monoclinic tungstia (P2_1/c)
functional: r2SCAN+D4
formation energy from the elements: -2.34 eV/atom
observed: formation enthalpy = -200.8 kcal/mol (yellow, 298 K)

alpha-dilithium oxide
functional: B3LYP
shear modulus (isotropic average): 74.5 GPa
tensile modulus (isotropic): 174 GPa
aggregate Poisson's ratio: 0.166
elastic modulus C11: 219 GPa
elastic modulus C12: 20.6 GPa
elastic modulus C13: 20.6 GPa
observed: Young's modulus = 140 GPa (ceramic), C11 = 202 GPa (300 K, inelastic neutron scattering), C12 = 25 GPa

MnP-type palladium monogermanide
functional: rVV10
V/N: 17.2 Å3/atom
observed: volume = 15.75 Å³/atom (diffraction)

CuBa2TeO6 (C2/m)
functional: BLYP
remark: it relaxed far from the starting structure; the highest polar mode's
TO phonon frequency at Γ: 599 1/cm

Heusler GaNbNi2
functional: PBEsol
formation energy from the elements: -0.38 eV/atom

Tb2Ba3P4S16 (Pbcn)
functional: LDA
remark: 4f levels left out
theoretical VBM–CBM gap: 2.17 eV

inverse spinel diiron nickel tetraoxide (Imma)
functional: B3LYP
shear modulus (isotropic average): 78.6 GPa
tensile modulus (isotropic): 207 GPa
aggregate Poisson's ratio: 0.316
observed: NiFe2O4 (Fd-3m): shear modulus = 73.4 GPa (polycrystal, 298 K), Young's modulus = 180 GPa, Poisson's ratio = 0.327 (polycrystal, 298 K)

MnP-type nickel monosilicide
functional: BLYP
a: 5.260 angstrom
lattice constant b: 3.404 angstrom
unit-cell edge length c: 5.775 angstrom
observed: a = 5.178, b = 3.331 Å (orthorhombic Pnma, Pnma setting, powder XRD, on the paper's own axes)

monoclinic sodium aluminum hexafluoride
functional: HSE06+D3
theoretical VBM–CBM gap: 9.48 eV

SrZrO3 (Pnma)
functional: MS2
theoretical minimum vertical gap between the valence and conduction bands: 4.07 eV

PdCrO2 (R-3m)
functional: revTPSS
a: 2.889 angstrom
unit-cell edge length c: 18.322 angstrom
observed: a = 2.923, c = 18.093 Å (delafossite, 300 K, hexagonal setting, synchrotron X-ray powder diffraction)

Ti5Ge3 (P6_3/mcm)
functional: LDA
V/N: 15.2 Å3/atom
observed: volume = 16.06 Å³/atom (diffraction)

rock-salt rubidium fluoride
functional: r2SCAN+D4
shear modulus (isotropic average): 14.3 GPa
tensile modulus (isotropic): 37.2 GPa
aggregate Poisson's ratio: 0.300
elastic modulus C11: 66.9 GPa
elastic modulus C12: 13.0 GPa
elastic modulus C13: 13.0 GPa
observed: shear modulus = 12.84 GPa (NaCl structure, polycrystal, 298 K, Voigt-Reuss-Hill average of single-crystal constants, from single-crystal elastic constants), Young's modulus = 33.35 GPa (NaCl structure, polycrystal, 298 K, Voigt-Reuss-Hill average of single-crystal constants, from single-crystal elastic constants), Poisson's ratio = 0.276 (298.15 K), C11 = 57 GPa (rock salt, single crystal), C12 = 12.5 GPa (rock salt, single crystal)

Pb3B3O10N (Pnma)
functional: PBEsol
formation energy from the elements: -1.66 eV/atom

AlB2-type MgB2 (P6/mmm)
functional: PBEsol
B_0: 152 GPa
observed: bulk modulus = 151 GPa (X-ray powder diffraction in diamond anvil cell)

Zr2Co (I4/mcm)
functional: r2SCAN+rVV10
a: 6.299 angstrom
unit-cell edge length c: 5.568 angstrom
observed: a = 6.364, c = 5.518 Å (diffraction)